DFT results

According to PBE, Ba3Ti2O7 (Fmm2, no. 42) (ε_biax = +2% in the (001) plane) (remark: doubtful) has a hole eff. mass (directional harmonic avg.) of 1.436 mₑ.
According to PET-OMat-S (machine-learned potential), HfRuNiSi2 (I-4m2, no. 119) has a C44 of 79.10 GPa, a Hill-averaged Poisson ratio of 0.310, an aggregate compressional wave velocity VP of 5.714 km/s, a speed of sound (shear waves, polycrystal) of 3.000 km/s and a Debye temperature (elastic) of 409.5 K.
According to EAM (force field), WMo3 (P2/m, no. 10) (-2.4% [001] uniaxial strain) has an atomic volume of 16 A^3/atom.
At the PBE level, CuCdZn2O4 (P3m1, no. 156) shows an atomic volume of 13 A^3/atom.
According to HSEsol, AlB5As6 (Pm, no. 6) has a calculated electronic band gap of 1.2 eV.
According to PET-OMat-S (machine-learned potential), HfCoIrSi2 (Cmme, no. 67) has a bulk modulus of 195 GPa.
According to HSE06, YScN2 (P4/mmm, no. 123) has a calculated minimum direct band gap of 0.957 eV.
At the LDA level, an isolated sheet of As shows a lattice parameter along the a axis of 3.719 Å, a unit cell dimension b of 4.262 Å, an average nearest-neighbor distance ⟨dNN⟩ of 2.444 Å, a thickness between the outermost atoms of 2.399 Å, a shortest As nearest-neighbour distance of 2.444 Å and a longest As–neighbour distance in the first coordination sphere of 2.496 Å.
According to r²SCAN+rVV10, Al3B5N8 (Amm2, no. 38) (external pressure of 2 GPa) has an effective mass of electrons of 0.54 mₑ.
According to PBE, elpasolite Cs2LiYCl6 (Fm-3m, no. 225) (external pressure of 1.5 GPa) has a calculated minimum direct band gap of 4.909 eV. When Cs2LiYCl6 (Fm-3m) at ambient pressure is measured, the band gap is 7.5 eV (estimate from optical spectroscopy).
At the PBEsol level, Sr2GeTiO6 (P-3m1, no. 164) (same cell size and shape as Sr2GeMnO6) shows an average nearest-neighbor distance ⟨dNN⟩ of 2.068 Å and a Ti-site bond length averaged over the 6 nearest neighbours of 1.955 Å.
At the PBEsol level, La-123 (Ba2LaCu3O7) shows an atomic volume of 14 A^3/atom.
According to PBE, Mn3Ni3Sn2 (Pm, no. 6) (-1.2% [100] uniaxial strain) has a net spin moment of 0.6 μB per atom. Measurements on unstrained Ni1.5Mn1.5Sn (alloy, Fm-3m) find a saturation moment per atom of 1 μB (3 K, SQUID M(H) extrapolated from 7 T to zero field).
According to PBE, CdInAlO4 (Imma) (-2.4% biaxial strain in the (001) plane) has a lattice parameter along the a axis of 5.949 Å, a unit cell dimension b of 6.279 Å, a lattice constant c of 9.234 Å, a density ρ of 6.128 g/cm3, an average nearest-neighbor distance ⟨dNN⟩ of 2.022 Å and a shortest O nearest-neighbour distance of 1.958 Å.
At the PBE level, CsAlSiO4 (Pna2_1, no. 33) (applied [010]–[001] shear of +1.2%) shows a calculated minimum direct band gap of 4.749 eV.
At the PBE level, GeSi2N4 (Cc, no. 9) (ε_biax = -3% in the (001) plane) shows an atomic volume of 10 A^3/atom.
According to PBE+D3(BJ), Pt3S2Se4 (C2/m, no. 12) has an atomic volume of 19 A^3/atom.
According to CHGNet 0.3.0 (machine-learned potential), InGa2As3 (I-4m2, no. 119) (ε_biax = -1.6% in the (001) plane) (remark: without LO-TO splitting) has a highest optical phonon frequency at Γ of 159 cm^-1.
At the PET-OMAD-S (machine-learned potential) level, Lu2Ni12P7 (P-6, no. 174) (ε_biax = +3% in the (0001) plane) shows an atomic volume of 12 A^3/atom.
According to optB88-vdW, 1T-PtSe2 (-3% [1-100] uniaxial strain) (remark: doubtful: it relaxed to a cell whose proportions differ from the given one's by over 8%) has a min. optical phonon freq. at Γ (imag. as negative) of 159.9 cm^-1.
At the MACE-MPA-0 (machine-learned potential) level, CsCl-type ScAl shows a VRH shear modulus G of 54.35 GPa, an aggregate Young's modulus Y (VRH) of 134.4 GPa, a C11 of 122.4 GPa, a C12 of 66.51 GPa, a C44 of 84.65 GPa and a Hill-averaged Poisson ratio of 0.237.
At the r2SCAN level, Hg2Zn4Se3Te3 (P3m1, no. 156) (remark: without LO-TO splitting) shows a highest optical phonon frequency at Γ of 229 cm^-1.
According to r2SCAN, gamma-CuBr (F-43m, no. 216) (ε_biax = +2% in the (111) plane) (remark: without LO-TO splitting) has a highest optical phonon frequency at Γ of 124 cm^-1. In the lab, unstrained CuBr (F-43m) shows a highest zone-centre phonon of 135 cm⁻¹ (77 K, inelastic neutron scattering).
According to TPSS, gamma-TiH (P4_2/mmc, no. 131) has an electronic DOS in a window of about ±0.2 eV centered on the Fermi energy of 0.535 states/eV per atom and an average electron speed at the Fermi level of 2.629 10⁵ m/s.